Calculations on trigonal nickel titanium (space group P31m) with r2SCAN yield a V/N of 13.3 Å³/atom. In the lab, TiNi (P21/m) shows a volume of 13.64 Å³/atom (diffraction).